1. Y8C2BiSb3 (Amm2): DFT-PBEsol average volume per atom 25 Å^3/atom
2. MnP-type vanadium(II) sulfide: DFT-r2SCAN average volume per atom 14 Å^3/atom [measured: volume = 14.11 Å³/atom (diffraction)]
3. Au1 Cl1 Cs1 F2 (C2/m): DFT-PBEsol average volume per atom 27 Å^3/atom
4. LuOF (lutetium oxide fluoride) (R-3m): DFT-r2SCAN average volume per atom 12 Å^3/atom
5. SrPdCuGe2 (I-4m2): DFT-PBEsol average volume per atom 19 Å^3/atom
6. Ca1 Nb1 O3 (R-3m): DFT-PBEsol average volume per atom 13 Å^3/atom
7. YPt2Al (P63/mmc): DFT-PBEsol average volume per atom 18 Å^3/atom
8. Be3ZnTe2S2 (Cmm2): optPBE-vdW average volume per atom 20 Å^3/atom
9. Cu2 Hf1 Si2 (I4/mmm): DFT-r2SCAN average volume per atom 14 Å^3/atom
10. Ga2S3 (digallium trisulfide) (Cmc21): rVV10 average volume per atom 21 Å^3/atom [measured: Ga2S3 (Cc): volume = 21.34 Å³/atom (294 K, diffraction)]
11. O6 Sn1 Ta2 (C2/m): DFT-HSE06 average volume per atom 15 Å^3/atom [measured: O6 Sn1 Ta2 (Cc): volume = 12.85 Å³/atom (diffraction)]
12. Br2 Li5 N1 (Immm): MACE-MPA-0 (machine-learned potential) average volume per atom 17 Å^3/atom
13. ordered In0.2Ga0.8P0.4As0.6 (I-4m2): DFT-HSE06 average volume per atom 23 Å^3/atom
14. As1 S1 Sc3 Se1 (Imm2): PET-OMAD-S (machine-learned potential) average volume per atom 19 Å^3/atom
15. S1 Si1 Y2 (I41/amd): r2SCAN+SOC average volume per atom 23 Å^3/atom
16. Au1 Ca1 Sn1 Y1 (F-43m): DFT-PBEsol average volume per atom 24 Å^3/atom
17. C5 Ta2 V1 W2 (I4/mmm): DFT-PBEsol average volume per atom 10 Å^3/atom
18. Au1 Ga2 Rh1 Sr1 (P4/nmm): PET-MAD-S 1.6 (machine-learned potential) average volume per atom 20 Å^3/atom
19. Ca1 Cl1 O2 Y1 (C2/m): DFT-HSE06 average volume per atom 19 Å^3/atom
20. Ag1 Cu1 O6 V2 (Immm): DFT-PBEsol average volume per atom 10 Å^3/atom
21. Pd2 Ta1 V1 (P4mm): DFT-PBEsol average volume per atom 15 Å^3/atom
22. Ca1 Fe1 N1 P1 (P4/nmm): DFT-HSE06 average volume per atom 13 Å^3/atom
23. ordered In0.2Ga0.8P0.2As0.8 (R3m): DFT-r2SCAN average volume per atom 23 Å^3/atom
24. Ba2 K1 O1 Sb1 (C2/m): DFT-HSE06 average volume per atom 31 Å^3/atom